Simulation summary

Compound & Space group & Case & Theory & Remark & Calculated lowest direct bandgap [eV] & experiment \\
\hline
Cd$_2$TiSnO$_6$ & R3 & (0001) plane strained biaxially by +1.6% & PBEsol & - & 2.201 & - \\
ordered GeTe$_{0.5}$Se$_{0.5}$ & - & 2D form, uniaxial strain ε$_{xx}$ = +1%, x ∥ shortest lattice vector & LDA & - & 0.907 & - \\
GeSiO4 & Cmmm & -2% biaxial strain in the (001) plane & GW (G0W0@PBE) & - & 5.732 & - \\
ordered ZnSe$_{0.5}$S$_{0.5}$ & P$\bar{4}$m2 & - & GW (G0W0@PBE) & - & 2.651 & - \\
ordered InGa$_{0.5}$Al$_{0.5}$S$_3$ & P$\bar{6}$m2 & at 1 GPa & GLLB-SC & - & 1.425 & - \\
HfAsI & P3m1 & (0001) plane strained biaxially by +2% & HSE06 & doubtful: the step to a band edge, which was taken from another method's bands, may not hold here & 2.489 & - \\
SnWO$_5$ & Pmc2$_1$ & - & HSE06 & - & 4.282 & - \\
ordered NaTa$_{0.5}$Nb$_{0.5}$O$_3$ & Pmm2 & at 3 GPa & HSE06@PBE & - & 4.070 & - \\
ordered Sn$_{0.5}$Ge$_{0.5}$Se$_2$ & - & 2D form, biaxial strain ε$_∥$ = +1.2% & HSEsol & - & 1.025 & - \\
ZrO$_2$ (zirconia) & Fm$\bar{3}$m & lattice fixed to that of CeO$_2$ & PBE & - & 3.184 & unstrained ZrO2 (monoclinic, P21/c): smallest direct gap 5.3 eV (electron energy loss spectroscopy) \\
ordered LiCl$_{0.25}$I$_{0.75}$ & P3m1 & - & HSE06@PBE & - & 5.287 & - \\
MgBi$_2$TiO$_6$ & R$\bar{3}$ & (0001) plane strained biaxially by -3% & B3LYP & - & 4.079 & - \\
zinc-blende aluminum phosphide & - & under uniaxial strain of +0.8% in the [110] direction & GW (G0W0@PBE) & - & 4.069 & unstrained AlP (zincblende, F-43m): smallest direct gap 3.62 eV (300 K, excitonic gap, photoluminescence) \\
BSb (boron antimonide) & F$\bar{4}$3m & - & GW (G0W0@PBE) & - & 3.213 & - \\
Sn$_2$SbVO$_6$ & Amm2 & - & HSE06 & - & 1.914 & - \\
γ-Si3N4 & Fd-3m & - & PW91 & - & 3.300 & band gap 4.85 eV (powder, soft X-ray emission and absorption) \\
Ga$_2$AlP$_3$ & P3m1 & sheared by +2.4% between the [11$\bar{2}$0] and [1$\bar{1}$00] axes & PBE & - & 1.669 & - \\
rock-salt rubidium chloride & - & - & LDA & - & 4.561 & band gap 8.3 eV \\
Ba$_3$HfTi$_2$O$_9$ & Pmm2 & under uniaxial strain of -1.6% in the [010] direction & r2SCAN & - & 3.025 & - \\
GeSe (germanium selenide) & - & 2D form, uniaxial strain of +6% parallel to the shortest primitive vector, no Poisson relaxation & HSE06@PBE & - & 1.529 & - \\
GeSb$_2$Se$_4$ & - & 2D form, in-plane uniaxial ε = -2%, ⊥ shortest lattice translation & RPBE & - & 0.434 & - \\
BiSbSe3 & - & sheet & HSE06@PBE & - & 1.310 & - \\
ordered Hf$_{0.25}$Zr$_{0.75}$O$_2$ & Pmm2 & - & PBE0@PBE & - & 6.955 & - \\
rorisite (CaFCl) & P4/nmm & - & HSEsol & - & 7.167 & - \\